DFT results

- BeGeN2 in P-6m2: LDA (remark: doubtful: it includes the strain energy of another functional's geometry) formation energy 0.11 eV/atom
- GeCPb6 in Cm: r²SCAN density 9.440 g/cm³, mean distance to the nearest neighbour 2.563 Å, lattice constant a 19.76 Å, lattice constant b 3.582 Å, lattice constant c 6.945 Å, β of the conventional cell 108.1 °
- CaSeO4 in F-43m: HSE06@PBE calculated band gap 4.39 eV
- ZrWN2 in P-3m1: PBE density of states within about 0.2 eV of the Fermi level 0.298 states/eV per atom, mean Fermi velocity 3.560 10⁵ m/s
- Cd3ZnS4 (cadmium zinc sulfide) in P-43m: Stillinger-Weber (force field) volume 23.5 Å³/atom
- Pb3SnSTe3 in P4/mmm, ε_biax = -0.5% in the (001) plane: SevenNet-l3i5 (machine-learned potential) energy relative to the unstrained cell 0.538 meV/atom, mean in-plane stress, positive in tension -0.532 GPa
- K2CdF2Cl2 in P4/mmm: SevenNet-l3i5+D3(BJ) (machine-learned potential) formation energy -2.17 eV/atom
- In2AsP in P-4m2, ε_biax = +1.2% in the (001) plane: r²SCAN lowest optical phonon at the zone centre (negative if imaginary) 62.29 cm⁻¹
- HgSO4 in F-43m, at 6 GPa: PBE lattice constant a 8.251 Å, density 3.508 g/cm³, mean distance to the nearest neighbour 1.569 Å, shortest distance from Hg to its first shell of neighbours 2.113 Å, longest distance from Hg to its first shell of neighbours 2.113 Å, change in volume -8.697 %; vs experiment: HgSO4 (Pmn21) at ambient pressure: density = 6.47 g/cm³
- Pb2HfTiO6 in P4/mmm: SevenNet-0 (machine-learned potential) formation energy -2.44 eV/atom
- Al-Ag compound AlAg in C2/m: PBE volume 17.0 Å³/atom; vs experiment: AlAg (R-3m): volume = 17.18 Å³/atom (diffraction)
- NaAlSi (sodium aluminum silicide) in P4/nmm, ε_biax = +2.25% in the (001) plane: r²SCAN calculated band gap 0.00 eV; vs experiment: unstrained NaAlSi (P4/nmm): band gap = 0 eV (a metal, no gap)
- NbMo2ReS8 (niobium molybdenum rhenium sulfide) in P3m1, ε_biax = -1.5% in the (0001) plane: HSE06 calculated band gap 0.00 eV
- rutile-type NiF2, ε_biax = +1.6% in the (001) plane: PBEsol+U volume 11.3 Å³/atom; vs experiment: unstrained NiF2 (P42/mnm): volume = 11.12 Å³/atom (diffraction)
- TiPtTe4 in P2/m: WC net magnetic moment 0.03 μB/atom
- L12 MnPt3 in Pm-3m: SevenNet-0 (machine-learned potential) longitudinal speed of sound in a polycrystal 3.999 km/s, transverse speed of sound in a polycrystal 1.562 km/s, elastic Debye temperature 212.7 K
- h-BN in P63/mmc, -2.4% [11-20] uniaxial strain: LDA volume 8.4 Å³/atom; vs experiment: unstrained BN (P63/mmc): volume = 9.04 Å³/atom (diffraction)
- Co-Ni-Cu compound CoNi3Cu8 in Pm-3m, ε_biax = -1.2% in the (110) plane: EAM (force field) volume 14.2 Å³/atom
- Sc3InAlN5 (scandium indium aluminum nitride) in R3m, +3% biaxial strain parallel to (0001), zero out-of-plane strain: r²SCAN mean electron effective mass 0.46 m_e
- Hf4PtSi3 (hafnium platinum silicide) in Pm: MACE-MPA-0 (machine-learned potential) bulk modulus 154 GPa
- MgZnS2 in R-3m: PBE elastic constant C33 151.6 GPa, elastic constant C44 33.82 GPa, Poisson's ratio (Hill average) 0.293, longitudinal speed of sound in a polycrystal 5.979 km/s, transverse speed of sound in a polycrystal 3.237 km/s, elastic Debye temperature 416.3 K
- CoNiAl2 in Pm, +1.6% biaxial strain in the (001) plane: LAK density of states within about 0.2 eV of the Fermi level 0.535 states/eV per atom, spin polarisation near the Fermi level -31.88 %, largest spin moment on one atom 1.406 μB
- AgAl5S8 (silver aluminum sulfide) in F-43m: RPBE volume 19.4 Å³/atom
- GaTe (gallium telluride), free-standing 2D crystal: PBEsol ionization energy 5.35 eV